{"formula": "Mg5ZnO6", "sg": "P-3m1", "xc": "DSH", "calculated band gap [eV]": 7.01}
{"formula": "oxygen", "sg": "No. 136", "xc": "r2SCAN+D3(BJ)-ATM", "largest spin moment on one atom [μB]": 0.659}
{"formula": "Li2YGaTe4", "sg": "No. 82", "xc": "HSE", "calculated smallest direct gap [eV]": 2.519}
{"formula": "In5GaP5Bi", "sg": "No. 25", "xc": "GGA-PBEsol", "bulk modulus [GPa]": 61}
{"formula": "HfAuAl", "sg": "No. 194", "xc": "GGA-PBEsol", "volume [Å³ per atom]": 17.6}
{"formula": "ScPd2Ag", "sg": "No. 123", "case": "at the lattice parameters of ScPd2Cu", "xc": "HSE", "calculated band gap [eV]": 0.00}
{"formula": "Al2B3N5", "sg": "No. 119", "xc": "HSE", "volume [Å³ per atom]": 7.5}
{"formula": "Ga2Al3N5", "sg": "No. 44", "xc": "r²SCAN", "calculated band gap [eV]": 3.38, "experimental value": "Al0.6Ga0.4N (alloy, wurtzite, P63mc): band gap 4.72 eV (film, 295 K, optical transmission)"}
{"formula": "ZnInAlO4", "sg": "No. 74", "xc": "GGA-PBEsol", "shear modulus (Hill average) [GPa]": 78.39, "Young's modulus (Hill average) [GPa]": 203.3, "Poisson's ratio (Hill average)": 0.297, "longitudinal speed of sound in a polycrystal [km/s]": 6.833, "transverse speed of sound in a polycrystal [km/s]": 3.673}
{"formula": "rubidium aluminate", "sg": "No. 122", "xc": "GGA-PBEsol", "formation energy [eV per atom]": -2.58}
{"formula": "Sr2Au3Pb", "sg": "No. 166", "case": "at the lattice parameters of Sr2Au3Ge", "xc": "HSE", "remark": "doubtful", "density of states within about 0.2 eV of the Fermi level [states/eV per atom]": 0.352}
{"formula": "GaAl4Sb2N3", "sg": "No. 5", "xc": "PET-OMAD-S (machine-learned potential)", "lowest optical phonon at the zone centre (negative if imaginary) [cm⁻¹]": -76.31}
{"formula": "HfTaSi", "sg": "No. 46", "xc": "HSE", "remark": "doubtful: it includes the strain energy of another functional's geometry", "formation energy [eV per atom]": -0.72}
{"formula": "CaTaIr", "sg": "P4/nmm", "xc": "r²SCAN", "resistivity times mean free path, ρλ (along c) [10⁻¹⁶ Ω m²]": 66.33}
{"formula": "Hf3TiC4", "sg": "No. 65", "xc": "SOGGA", "formation energy [eV per atom]": -0.95}
{"formula": "SrCu3O4", "sg": "No. 65", "case": "-0.5% [010] uniaxial strain", "xc": "r²SCAN", "longest distance from Sr to its first shell of neighbours [Å]": 2.638, "mean transverse strain [%]": 0.142}